Simulation summary

formula  space group  system  functional  remark  result  measured
Al7As3Sb4  R3  on the lattice of Ga7As3Sb4  SOGGA11  -  calculated minimum direct band gap 1.285 eV  -
Ta3Co7FeAl  P3m1, No. 156  -  AM05  -  net magnetization 0.4 μB/atom  -
uranium trioxide  P6/mmm, No. 191  -  rVV10  doubtful  effective mass of electrons 1.90 mₑ  -
Sn2O3H2  R-3  -  r2SCAN+D3(BJ)  -  onset of the high-absorption region (α ≥ 10/μm) 3.692 eV; power reflection coefficient at 589 nm 12.95 %; refractive index at a wavelength of 589 nm 2.124; extinction coefficient at 589 nm 0.011; refractive index at a wavelength of 193 nm 2.019; extinction coefficient at 193 nm 0.891  -
thorium nitride iodide  -  isolated sheet  DFT (r2SCAN)  -  IP 6.2 eV  -
Ti4CrN4  I4/m  +1.2% biaxial strain in the (001) plane  HISS  -  calculated band gap 0.0 eV  -
Sc5Co4Sn  P4/mmm, No. 123  -  DFT (r2SCAN)  doubtful: it relaxed to a cell whose proportions differ from the given one's by over 8%  second-order elastic constant C13 63.20 GPa; second-order elastic constant C33 152.8 GPa; second-order elastic constant C44 60.00 GPa; maximum site-projected spin moment 1.339 μB; orbital moment m_orb of the most strongly magnetic element 0.046 μB; isotropic Poisson ratio (VRH) 0.246  -
C6Cl2N4S2  P21/c  at 4 GPa  HSE06+D3  -  atomic volume 13 A^3/atom  C6Cl2N4S2 (P21/c) at ambient pressure: volume = 15.53 Å³/atom (293 K, diffraction)
Pb4CdSe2Te3  R3m, No. 160  -  hybrid DFT (HSE06)  -  effective mass of electrons 0.54 mₑ  -
Cu2HgSnSSe3  Cm  -1.5% uniaxial strain along [001], other dimensions held  DFT (LDA)  -  calculated band gap 0.0 eV  -
Ge6SiC  P3m1, No. 156  -  N12  -  atomic volume 19 A^3/atom  -
Ca2ScBiO6  R-3  -  WC  -  calculated band gap 2.5 eV  -